Calculated properties

formula & space group & method & remark & result & expt. \\
\hline
Ga8Al7Ge2SiAs14 & No. 42 & r2SCAN & - & ΔEf -0.4 eV/atom & - \\
GeSe2 (germanium(IV) selenide) & No. 43 & HSE06 & - & theoretical Eg^dir 2.53 eV & GeSe2 (P21/c): band gap = 2.5 eV (crystalline) \\
GaAl(NH3)Se3 & P21 & HSE06 & - & HSE06 energy gap of a single layer in vacuum 1.98 eV & - \\
Ba4Bi2Se & I-42d & r2SCAN & - & magnetic moment per atom 0.0 Bohr magnetons per atom & - \\
Be4Sb2Te3 & No. 141 & r2SCAN+rVV10 & - & mean atomic volume 24 Å3/atom & - \\
Ra2Sc5In3O2 & I4/mmm & r2SCAN & - & ΔEf -1.3 eV/atom & - \\
Ra2BaLaPd4 & No. 11 & r2SCAN & - & magnetic moment per atom 0.0 Bohr magnetons per atom & - \\
Ba2OTe & P4/nmm & r2SCAN+rVV10 & - & ΔEf -2.5 eV/atom & - \\
Pd4AuIn & No. 12 & r2SCAN & - & calculated density 12.73 g/cc; formation energy with respect to competing phases 18 meV per atom; energy of cohesion 4.06 eV/atom; density of states at the Fermi level 0.39 per eV per atom & - \\
(NH4)3NaSn4F12 & No. 1 & HSEsol & - & theoretical Eg^dir 4.71 eV; theoretical band gap including spin-orbit coupling 4.69 eV; calculated density 3.37 g/cc; formation energy with respect to competing phases 17 meV per atom & - \\
MoNi20Zn2B6 & F-43m & r2SCAN & - & rigidity modulus 97 GPa; Young's modulus 258 GPa & - \\
PbMgIn4Al4F30 & P-1 & r2SCAN+rVV10 & - & rigidity modulus 38 GPa; Young's modulus 85 GPa & - \\
Y2NiMnO6 & P21/c & r2SCAN+U & - & bulk modulus K 194 GPa & - \\
Ag3AsS4 (silver tetrathioarsenate) & No. 31 & r2SCAN & - & mean atomic volume 23 Å3/atom & volume = 22.33 Å³/atom (diffraction) \\
Cu6Ge4Si6P12S & I-43m & r2SCAN+rVV10 & - & mean atomic volume 18 Å3/atom & - \\
Y2C2Te & No. 12 & r2SCAN+rVV10 & - & mean atomic volume 20 Å3/atom & - \\
NaHf7Si7Te7 & C2/c & r2SCAN & - & bulk modulus K 35 GPa & - \\
PbLu4Se3 & No. 221 & r2SCAN+rVV10 & - & bulk modulus K 82 GPa & - \\
ZnSnP2 (zinc tin diphosphide) & No. 26 & r2SCAN & - & ΔEf -0.3 eV/atom & ZnSnP2 (I-42d): formation enthalpy = -86.6 kJ/mol, or -0.224 eV/atom \\
Sc2CoIrSi2 & No. 26 & r2SCAN & the magnetic order is undecided & magnetic moment per atom 0.0 Bohr magnetons per atom & - \\
clinopyroxene CaMnSi2O6 & - & r2SCAN+U & - & magnetic moment per atom 0.0 Bohr magnetons per atom & - \\
Mg2Sc2Ti2O9 & No. 165 & HSE06 & - & theoretical E_gap 4.9 eV & - \\
VFeRuAl(103) slab & No. 129 & r2SCAN & - & surface energy σ 2.6 J/m^2 & - \\
TiFe14Co26Ni4Cu2Ga16Ge & No. 6 & r2SCAN & the magnetic order is undecided & magnetic moment per atom 1.2 Bohr magnetons per atom & - \\